Computed values

Calculations on Ti2Ni2Zn3(0001) [R-3m, #166] (12.4 Å film) with vdW-DF2 (remark: doubtful: it includes the strain energy of another functional's geometry) yield a surface formation energy of 0.63 J/m².

Calculations on the (101) surface of Ca2LaAu2 [P4/mbm] (7.6 Å film) with r2SCAN meta-GGA yield a surface formation energy of 0.87 J/m².

With r2SCAN+rVV10, we obtain for YNiIn2 [Cmcm, #63] a formation energy per atom of -0.56 eV/atom.

With HSE06 hybrid DFT, we obtain for neutral antisite vanadium on the Cu sublattice (2-fold site) in vesignieite BaH2Cu3V2O10 [C2/m, #12] (36-atom cell, from the pure elements) (remark: not the ground state; doubtful: it includes the strain energy of another functional's geometry) a defect formation enthalpy ΔH_f of -3.92 eV.

With DFT (PBEsol), we obtain for Co substituting for Al in AlB2 [P6/mmm] (1 in 18) (remark: doubtful) a substitution energy E_sub of 0.20 eV.

Calculations on a Mn_Fe center in L12 Fe3Pt (1 in 24) with HSE06 hybrid DFT yield a net spin magnetization integrated over the cell of 79.03 μB.

With DFT (PBEsol), we obtain for La4Ir3Cu [Pmm2] an electronic density of states near the Fermi level (within about 0.4 eV) of 0.555 states/eV per atom.

With r2SCAN meta-GGA, we obtain for a neutral Au_In center (11-fold site) in BaAu4In6 [P-6m2, #187] (33-atom cell) a mean radial displacement of the defect's first coordination shell (positive outward) of -0.039 Å and a maximum host-atom displacement Δr_max of 0.132 Å.

Calculations on an O_Cl center (site 2 of 2) in Rb4AuICl2 [P2/m, #10] (1 in 8) with r2SCAN+D3(BJ)-ATM yield a net spin magnetization integrated over the cell of 1 μB and a max. atomic spin moment m_s of 0.985 μB.

With SCAN+rVV10, we obtain for RuRh3(110) [P4/mmm, #123] (7.5 Å film) (remark: doubtful: it includes the strain energy of another functional's geometry) a surface formation energy of 3.23 J/m².

Calculations on CaSb2O4 [C2/m, #12] with HISS yield a calculated minimum direct band gap of 4.470 eV and a direction-averaged hole mass m_h (harmonic mean) of 1.245 m0.

With r2SCAN+rVV10, we obtain for a neutral Hg_Mn center in HgMnO3 [R-3, #148] (40-atom cell, from the pure elements) a defect formation enthalpy ΔH_f of 7.52 eV.

Calculations on Mg2CdN2(110) [I4/mmm, #139] (4.4 Å film) with HSE06 hybrid DFT yield a calculated minimum direct band gap of 1.492 eV.

Calculations on a neutral v_As center (site 1 of 5) in ordered GaP0.375As0.625 [R3m, #160] (48-atom cell) with r2SCAN+D3(BJ) (remark: doubtful) yield a net spin magnetization integrated over the cell of 1 μB and a max. atomic spin moment m_s of 0.117 μB.

Calculations on rutile chromium(IV) oxide(100) (6.6 Å film) with r2SCAN meta-GGA yield a vacuum work function of 6.64 eV.

With PET-OMat-S (machine-learned potential), we obtain for La6Sc3Pd2Ir10Sb9 [C2, #5] (middle pair) a defect pairing energy (negative when pairing is favourable) of -0.035 eV.

With HSE06 hybrid DFT, we obtain for a (110) slab of HfCu2In (about 9 Å thick) an electronic density of states near the Fermi level (within about 0.2 eV) of 0.317 states/eV per atom.

With MVS, we obtain for a Pd_Al center in RuAl2 [I4/mmm, #139] (1 in 18) a reflectivity R(λ = 589 nm) of 40.78 %, an index of refraction at 589 nm of 4.035, an imaginary refractive index (589 nm) of 1.380, an index of refraction at 193 nm of 2.290 and an imaginary refractive index (193 nm) of 2.323.

Calculations on Mg2Cd2Zn2Se5S [C2, #5] with DFT (PBEsol) yield a mean atomic volume of 24.9 A^3/atom.

Calculations on Sc2S2Te(010) [Immm, #71] (10.1 Å film) with HISS yield an electron affinity (EA) of 3.75 eV.

With optB88-vdW, we obtain for GaSe (gallium monoselenide) [Fm-3m, #225] a mean atomic volume of 21.7 A^3/atom. In experiments on GaSe (P63/mmc), the volume is 24.13 Å³/atom (diffraction).

Calculations on a neutral As_Gd center in GdZnAsO [P4/nmm, #129] (32-atom cell, from the pure elements) with DFT (PBEsol) yield a defect formation enthalpy ΔH_f of 6.18 eV.

Calculations on NbSn2(100) [I4/mcm, #140] (10.3 Å film) with r2SCAN meta-GGA yield a mean NN distance of 2.882 Å, an extent of the slab's atomic coordinates along the surface normal of 9.032 Å and a min. internuclear distance of 2.786 Å.

With HSE06 hybrid DFT, we obtain for ordered Mg0.2Hg0.8S0.2Te0.8(100) [Imm2, #44] (9.1 Å film) an electron affinity (EA) of 4.35 eV.

Calculations on a Sn_In center (site 2 of 4) in In4N3P [P3m1, #156] (1 in 16) with DFT (PBEsol) yield a substitution energy E_sub of 0.57 eV.

With HSEsol, we obtain for MnAu4Ag(101) [P4/mmm, #123] (9.4 Å film) (remark: not the ground state) a magnetization M of 0.78 μB per atom.

Calculations on a neutral La vacancy in rhombohedral LaGaO3 [R-3c] (30-atom cell, from the pure elements) with PBEsol+D3 (remark: doubtful: it includes the strain energy of another functional's geometry) yield a defect formation enthalpy ΔH_f of 13.69 eV.

Calculations on Li2TeF6(10-11) [P-31m, #162] (9.6 Å film) with PET-MAD-S 1.6 (machine-learned potential) yield a surface formation energy of 0.30 J/m².

Calculations on Sb substituting for Sn in LaPtSn [P31m] (1 in 9) with HSE06 hybrid DFT yield an electronic density of states near the Fermi level (within about 0.4 eV) of 0.324 states/eV per atom.

With r2SCAN meta-GGA, we obtain for ordered Mg0.2Cd0.8S(11-20) [R3m, #160] (6.2 Å film) a surface formation energy of 0.53 J/m².

Calculations on a (100) slab of KAgF5 (about 13 Å thick (on the ordered crystal's own axes), with Br for the outermost F) with r2SCAN meta-GGA yield an electronic density of states near the Fermi level (within about 0.2 eV) of 0.332 states/eV per atom.

With DFT (PBEsol), we obtain for Zr3Mn3Ir3Si2Ge [Imm2, #44] a polycrystalline longitudinal sound velocity of 5.505 km s⁻¹, a S-wave velocity of the polycrystalline material of 2.730 km s⁻¹ and a Debye temperature Θ_D from the average sound velocity of 376.4 K.